Crystal & Space group & Theory & Remark & Result & experiment \\
\hline
CsCeCdSe$_3$ & Cmcm, orthorhombic & HSE06 hybrid DFT & - & a-axis length 4.433 Å; unit-cell edge length b 16.178 Å; unit-cell parameter c 11.539 Å & a = 4.388, b = 15.758, c = 11.424 Å (153 K, diffraction, on the paper's own axes) \\
cotunnite-type calcium dihydride & Pnma, orthorhombic & r2SCANh & - & a-axis length 5.888 Å; unit-cell edge length b 3.555 Å; unit-cell parameter c 6.759 Å & a = 5.97, b = 3.602, c = 6.834 Å (150 K, diffraction, on the paper's own axes) \\
rubidium tetrachlorocuprate(II) & Cmce, orthorhombic & r2SCAN+U+rVV10 & - & a-axis length 15.555 Å; unit-cell edge length b 7.063 Å; unit-cell parameter c 7.063 Å & a = 15.54 Å (295 K, neutron powder diffraction, on the paper's own axes) \\
monoclinic gallium monotelluride & C2/m, monoclinic & OFR2 & - & a-axis length 17.571 Å; unit-cell edge length b 4.067 Å; unit-cell parameter c 10.515 Å; unit-cell angle β 105.35 deg & a = 17.404, b = 4.077, c = 10.456 Å (on the paper's own axes) \\
hcp elemental magnesium & P6$_3$/mmc, hexagonal & RPBE & - & a-axis length 3.230 Å; unit-cell parameter c 5.247 Å & a = 3.2, c = 5.2 Å (hcp, 298 K) \\
beryllium orthosilicate & R-3, rhombohedral & DFT (PBEsol) & - & a-axis length 12.504 Å; unit-cell parameter c 8.260 Å & a = 12.472, c = 8.253 Å \\
α-ditantalum carbide & P-3m1, trigonal & HSEsol & - & a-axis length 3.089 Å; unit-cell parameter c 4.906 Å & a = 3.106, c = 4.946 Å (293 K, diffraction) \\
lead(II) metasilicate & P2/c, monoclinic & DFT (PBEsol) & - & a-axis length 11.209 Å; unit-cell edge length b 7.044 Å; unit-cell parameter c 13.006 Å; unit-cell angle β 119.49 deg & a = 11.195, b = 7.037 Å (single crystal, single-crystal X-ray diffraction, on the paper's own axes) \\
half-Heusler HoNiSb & - & HSE06+D3 & - & a-axis length 6.176 Å & a = 6.262 Å (diffraction) \\
alpha-indium monochloride & - & RPBE & it relaxed far from the starting structure & a-axis length 14.334 Å & a = 12.368 Å (cubic) \\
Rh$_2$TiSn & I4/mmm, tetragonal & HSE06+D3 & - & a-axis length 4.046 Å; unit-cell parameter c 7.179 Å & - \\
Ce$_6$Si$_4$S$_{17}$ & P-1, triclinic & DFT-LDA & - & a-axis length 8.694 Å; unit-cell edge length b 9.745 Å; unit-cell parameter c 13.976 Å; unit cell angle ∠(b, c) 81.91 deg; unit-cell angle β 86.91 deg; γ 89.65 deg & - \\
CsCl-type caesium iodide & Pm-3m, cubic & SCAN & - & a-axis length 4.589 Å & a = 4.57 Å (298 K) \\
orthorhombic CaCl2 & Pnnm & r2SCAN meta-GGA & - & a-axis length 6.245 Å; unit-cell edge length b 6.488 Å; unit-cell parameter c 4.150 Å & a = 6.261, b = 6.429, c = 4.167 Å (298 K, X-ray powder diffraction, on the paper's own axes) \\
sigma-phase Ta$_2$Al & - & BEEF-vdW & - & a-axis length 9.941 Å; unit-cell parameter c 5.221 Å & a = 9.828, c = 5.232 Å (Nb2Al type) \\
hauerite (manganese disulphide) & Pa-3, cubic & r2SCAN0 & - & a-axis length 6.113 Å & a = 6.101 Å (pyrite, 301 K, X-ray diffraction) \\
orthorhombic beryllium silicon nitride & Pna2$_1$, orthorhombic & vdW-DF3-opt2 & - & a-axis length 4.983 Å; unit-cell edge length b 5.752 Å; unit-cell parameter c 4.687 Å & a = 2.869, c = 4.668 Å (mean value; basic cell, superstructure ignored, on the paper's own axes) \\
GdRh2 & Fd-3m & r2SCAN meta-GGA & - & a-axis length 7.536 Å & a = 7.514 Å (MgCu2 type, Gd-rich sample) \\
LuAg$_2$ & I4/mmm, tetragonal & rVV10 & - & a-axis length 3.685 Å; unit-cell parameter c 9.231 Å & a = 3.628, c = 9.113 Å (MoSi2 type) \\
K$_2$CuNbS$_4$ & Fddd, orthorhombic & vdW-DF-cx & - & a-axis length 5.518 Å; unit-cell edge length b 12.944 Å; unit-cell parameter c 22.873 Å & a = 5.585, b = 13.132, c = 23.126 Å (diffraction, on the paper's own axes) \\
zirconium chloride & P2/c, monoclinic & HSE06+D3 & - & a-axis length 6.281 Å; unit-cell edge length b 7.316 Å; unit-cell parameter c 6.183 Å; unit-cell angle β 109.04 deg & a = 6.361, b = 7.407, c = 6.256 Å (X-ray diffraction, on the paper's own axes) \\
Bi$_4$O$_3$(BO$_3$)$_2$ & P2$_1$/c, monoclinic & BLYP & - & a-axis length 11.448 Å; unit-cell edge length b 6.835 Å; unit-cell parameter c 11.380 Å; unit-cell angle β 89.78 deg & - \\
La$_{10}$OSe$_{14}$ & I4$_1$/acd, tetragonal & r2SCAN+D4 & - & a-axis length 15.946 Å; unit-cell parameter c 21.091 Å & a = 15.888, c = 21.014 Å (153 K, diffraction) \\
scheelite lutetium lithium fluoride & - & BEEF-vdW & - & a-axis length 5.216 Å; unit-cell parameter c 10.773 Å & a = 5.13, c = 10.55 Å \\